First-principles data

## rock-salt CrN (space group Fm-3m)
PBE results
remark: not the ground state
total magnetic moment per atom: 1.22 μB/atom

## PdPt$_2$Fe (space group P4/mmm, no. 123)
PBEsol results
total magnetic moment per atom: 1.09 μB/atom

## PdFe (space group R-3m)
r2SCAN+rVV10 results
total magnetic moment per atom: 1.66 μB/atom
measured: Fe0.5Pd0.5 (alloy, Fm-3m): saturation moment per atom 1.604 μB

## AlGd$_3$B (space group Pm$\bar{3}$m, no. 221), on the lattice of Gd3AlC
PBE results
total magnetic moment per atom: 4.33 μB/atom

## Sb$_2$Ni$_4$O$_9$ (space group P2$_1$, no. 4)
r2SCAN results
total magnetic moment per atom: 0.04 μB/atom

## RbFeMo2O8 (space group P-3m1)
LDA results
total magnetic moment per atom: 0.08 μB/atom

## Fe$_2$CaO$_4$ (space group Cmcm, no. 63), -1% uniaxial strain along [001]
PBEsol results
total magnetic moment per atom: 1.00 μB/atom

## CuZnO2 (space group Ima2)
LDA results
total magnetic moment per atom: 0.04 μB/atom